Simulation summary

compound, symmetry, case, experiment, theory, remark, result
Sc2ZrHfO7, Cmc21, -, -, DFT (LDA), -, hole mass (harmonic mean over directions) 1.481 m_e
SrC2N2Se2, C2/c, [001] axis strained uniaxially by -1.2%, -, PBE+D3(BJ), doubtful, hole mass (harmonic mean over directions) 2.215 m_e
Cs2O6IBr, Cm, -, -, GW (G₀W₀@PBE), -, calculated smallest direct gap 5.200 eV
MnKS2, C2/c, [100] axis strained uniaxially by +0.8%, -, DFT-PBE, -, longest distance from K to its first shell of neighbours 3.535 Å; mean transverse strain -0.220 %
Sn2CaSrO6, Pmma, ordered Pmma structure with 67% unlike-atom pairs, -, r²SCAN+D3(BJ), doubtful: it includes the strain energy of another functional's geometry, energy relative to the Imm2 order 4.333 meV/atom
WHf2C3, I4/mmm, -, -, MACE-MPA-0 (machine-learned potential), -, energy of formation -0.6 eV per atom
Sc4N3F3, C2, "+2% uniaxial strain along [100], other dimensions held", -, DFT-PBEsol, -, mean distance to the nearest neighbour 2.083 Å; shortest distance from N to its first shell of neighbours 2.043 Å; longest distance from N to its first shell of neighbours 2.294 Å
TaTiSi2, Immm, (010) in-plane biaxial strain of +2%, -, MACE-MPA-0 (machine-learned potential), -, volume 15 Å³ per atom
Nb4ZrHf, F-43m, fixed HfZrW4 cell, -, DFT-PBE, -, density of states within about 0.2 eV of the Fermi level 1.554 states/eV per atom
α-diiron trioxide, -, "+4.5% (0001) biaxial strain, out-of-plane dimension fixed", -, rigid-ion Morse (force field), -, "energy relative to the unstrained cell 59.71 meV/atom; mean in-plane stress, positive in tension 20.40 GPa"
Ga3Zn3Pt4, P2/m, (001) in-plane biaxial strain of +1.6%, -, DFT-PBE, -, volume 17 Å³ per atom
lithium metathioborate, R3m, P = 4 GPa, -, AM05, -, hole mass (harmonic mean over directions) 0.791 m_e
Mo3Ta2CN4, P3m1, -, -, PET-OMat-S (machine-learned potential), -, energy of formation -0.6 eV per atom
beta-manganese(II) pyrovanadate, -, [010] axis strained uniaxially by +1.2%, "unstrained Mn2V2O7 (alpha, triclinic, P-1): ordered moment 5.19 μB (single crystal, for Mn, 4 K, single-crystal neutron diffraction refinement)", vdW-DF, -, "largest spin moment on one atom 4.389 μB; energy relative to the unstrained cell 0.439 meV/atom; uniaxial stress, positive in tension 0.864 GPa"
orthorhombic caesium lead bromide, -, -, -, DFT-PBE, doubtful: the result may have an error that comes from the set-up or the analysis, mean electron mass 0.68 electron masses
SrKCl3, P4/mbm, -, -, DFT-PBE, -, energy of formation -2.3 eV per atom
GaIn3N4, P3m1, [0001] axis strained uniaxially by +1.6%, -, DFT-PBE, -, lattice constant a 3.479 Å; lattice constant c 11.55 Å; density 6.447 g/cm³; mean distance to the nearest neighbour 2.104 Å; shortest distance from N to its first shell of neighbours 1.964 Å; longest distance from N to its first shell of neighbours 2.220 Å
alpha-PbO2-type tin(IV) oxide, -, -, SnO2 (P42/mnm): volume 11.91 Å³/atom (diffraction), DFT-PBEsol, -, volume 12 Å³ per atom
NbTaO5, Pm, -, -, HSE06@PBE, -, calculated smallest direct gap 4.310 eV
GeSiO4, C2, -, -, DFT-r2SCAN, -, lattice constant a 12.45 Å; lattice constant b 5.066 Å; lattice constant c 8.514 Å; density 2.753 g/cm³; mean distance to the nearest neighbour 1.656 Å; β of the conventional cell 132.3 °
Au2RbBr3, Cmcm, -, -, DFT-PBE, doubtful, hole mass (harmonic mean over directions) 0.959 m_e
1T-titanium(IV) selenide, P-3m1, (0001) in-plane biaxial strain of -2.4%, -, r²SCAN+rVV10, -, lowest optical phonon at the zone centre (negative if imaginary) 144.9 cm⁻¹
Zn4TeSe3, P-43m, -, -, PET-OMat-S (machine-learned potential), without LO-TO splitting, top optical phonon 191 cm⁻¹
Zr2SrBaO6, P4/mmm, "-2.4% (110) biaxial strain, out-of-plane dimension fixed", -, DFT-PBE, doubtful, energy relative to the unstrained cell 21.35 meV/atom
Sn2MnBa2O7, P-42_1m, -, -, PBE+U, -, net moment 0.0 μB per atom
AlB6N4P3, Cm, -, -, PET-MAD-S 1.6 (machine-learned potential), doubtful: it relaxed to a cell whose proportions differ from the given one's by over 8%, volume 9 Å³ per atom
SnTiSr2O6, P4mm, (001) in-plane biaxial strain of +0.75%, -, MACE-MPA-0 (machine-learned potential), -, volume 13 Å³ per atom
lead zirconate titanate 50/50, Pmm2, -, -, DFT-HSE06, -, calculated band gap 3.4 eV
RbKBrI, P4/mmm, +1.2% biaxial strain in the (001) plane, -, DFT-PBE, -, mean electron mass 0.37 electron masses
CoMo2, Fm-3m, -, -, AM05, -, volume 15 Å³ per atom
NaMgGa8, C2/m, -, -, rVV10, doubtful: it includes the strain energy of another functional's geometry, energy of formation -0.1 eV per atom
Li2PdH4, I4/mmm, -, -, PET-OMAD-S (machine-learned potential), -, lowest optical phonon at the zone centre (negative if imaginary) 242.9 cm⁻¹